Computed values

compound; symmetry; theory; remark; result; experiment
C15 TiCo2; -; r2SCAN meta-GGA; -; volume 12.5 Å³/atom; volume = 12.55 Å³/atom (diffraction)
rhombohedral Rb2SnAs2O6; R-3m, rhombohedral; r2SCAN+rVV10; -; energy of formation -1.77 eV/atom; -
tetragonal NiZnAl4; I4/mcm, tetragonal; r2SCAN meta-GGA; -; net moment 0.00 μB/atom; -
orthorhombic AgZnGaS3(101) surface; C2221, orthorhombic; r2SCAN meta-GGA; -; surface energy 0.47 J/m2; -
rhombohedral Bi3ScS6; R-3, rhombohedral; DEVSIM, from AMSET on HSE06's bands; with a gap too narrow to bar tunnelling; on-current of the n-type transistor 76 μA/μm; -
zinc-blende GaSb; F-43m, cubic; r2SCAN+rVV10; -; "lattice thermal conductivity along a at 300 K by the Boltzmann equation in r2SCAN 37.70 W/(m K); lattice thermal conductivity along b at 300 K by the Boltzmann equation in r2SCAN 37.70 W/(m K); lattice thermal conductivity along c at 300 K by the Boltzmann equation in r2SCAN 37.70 W/(m K); free path beyond which half of the heat is carried at 300 K by the Boltzmann equation in r2SCAN 480.3 nm; mean lattice thermal conductivity with one isotope of each element at 300 K by the Boltzmann equation in r2SCAN 38.66 W/(m K); share of the heat-carrying phonons' scattering that is by four-phonon collisions at 300 K by the Boltzmann equation in r2SCAN 22.0 %"; thermal conductivity = 0.35 W/(cm K) (cubic, 298 K), thermal conductivity = 0.35 W/(cm K) (zincblende, 300 K)
orthorhombic TiTa6W5; Immm, orthorhombic; r2SCAN meta-GGA; -; volume 16.9 Å³/atom; -
Fe14O15; P-1; Boltzmann equation in r2SCAN+U; without scattering by spins; "ratio of the lattice thermal conductivity in r2SCAN+U at 300 K in the best direction to that in the worst 1.13; lattice thermal conductivity in r2SCAN+U at 300 K in the worst direction 5.37 W/(m K); mean lattice thermal conductivity at 300 K by the Boltzmann equation in r2SCAN+U 5.69 W/(m K)"; -